## cesium bismuth fluoride (Cs₂BiF₆) (Fm3̄m)
DFT (r2SCAN) results
atomic volume: 22.6 Å³/atom

## lithium bismuth iron sulfide (LiBi₂FeS₅) (C2/m)
DFT (r2SCAN) results
ρ_calc: 5.48 g/cm3
energy above the lowest-energy combination of other phases: 73 meV atom⁻¹
cohesive energy per atom: 3.43 eV atom⁻¹

## lithium platinum antimonide (Li₂PtSb₂) (I4₁/amd)
r²SCAN+rVV10 results
net magnetization: 0.00 μB/atom

## inverse perovskite Yb₃PbO
r²SCAN+rVV10 results
ρ_calc: 11.44 g/cm3
cohesive energy per atom: 4.30 eV atom⁻¹
N(EF): 0.322 per eV per atom

## ZnIn₄P₄S (R3m)
r²SCAN+rVV10 results
bulk modulus B: 70 GPa

## lanthanum nickel hydride (La₂NiH₆) (P3m1)
DFT (r2SCAN) results
energy above the lowest-energy combination of other phases: 51 meV atom⁻¹

## K2CoI4 (P-421c)
DFT (r2SCAN) results
atomic volume: 48.3 Å³/atom

## copper titanium sulfide (Cu₄TiS₄) (I4̄2m)
hybrid DFT (HSE06) results
calculated band gap: 2.38 eV

## KGdS2 (R-3m)
DFT-PBE results
atomic volume: 26.8 Å³/atom
experiment: volume 26.29 Å³/atom (293 K, diffraction)

## Ba2ZnSe3 (Pnma)
HSEsol results
calculated band gap: 2.49 eV

## cobalt phosphide (Co₂P) (Fm3̄m)
DFT (r2SCAN) results
net magnetization: 0.00 μB/atom

## zinc nickel oxide (ZnNi₂O₄) (I4₁/amd)
r²SCAN+U results
ΔEf: -1.22 eV atom⁻¹

## TiBF (Cmcm)
DFT-PBE results
ρ_calc: 4.49 g/cm3
energy above the lowest-energy combination of other phases: 337 meV atom⁻¹
cohesive energy per atom: 5.92 eV atom⁻¹
N(EF): 0.27 per eV per atom

## RbPF₆ (P6₃/mmc)
DFT (r2SCAN) results
atomic volume: 14.8 Å³/atom

## intermetallic Ti₇Mo₂Al₃ (I4/mmm)
DFT (r2SCAN) results
ρ_calc: 5.18 g/cm3
energy above the lowest-energy combination of other phases: 25 meV atom⁻¹
cohesive energy per atom: 4.88 eV atom⁻¹
N(EF): 0.61 per eV per atom

## yttrium ruthenium iodide (Y₃RuI₃) (P2₁/m)
hybrid DFT (HSE06) results
calculated band gap: 0.06 eV

## sodium aluminum oxide (NaAlO₂) (P4₁2₁2)
DFT (r2SCAN) results
net magnetization: 0.00 μB/atom

## strontium manganese tantalum oxide (Sr₂MnTaO₆) (C2/m)
r²SCAN+U results
atomic volume: 12.5 Å³/atom

## rhenium chloride (ReCl₄) (Fdd2)
r²SCAN+rVV10 results
site magnetic moment (max.): 1.50 μB
μ_0M_s: 0.00 T
energetic preference for ferromagnetism over the lowest-lying alternative ordering: -67 meV per magnetic atom

## sodium rhodium oxide (NaRh₃O₄) (Pm3̄n)
DFT-PBE results
ρ_calc: 7.24 g/cm3
energy above the lowest-energy combination of other phases: 58 meV atom⁻¹
cohesive energy per atom: 4.67 eV atom⁻¹
N(EF): 1.07 per eV per atom

## KNbTe2 (P63/mmc)
DFT (r2SCAN) results
ΔEf: -0.79 eV atom⁻¹

## Co3Fe2GeO8 (R3m)
r²SCAN+U results
site magnetic moment (max.): 3.92 μB
μ_0M_s: 0.72 T
energetic preference for ferromagnetism over the lowest-lying alternative ordering: -129 meV per magnetic atom

## sodium nickel titanium oxide (NaNiTiO₄) (P2₁/m)
DFT (r2SCAN) results
ρ_calc: 3.92 g/cm3
energy above the lowest-energy combination of other phases: 70 meV atom⁻¹
cohesive energy per atom: 5.31 eV atom⁻¹

## TlOF (P6₃mc)
optB86b-vdW results
atomic volume: 14.8 Å³/atom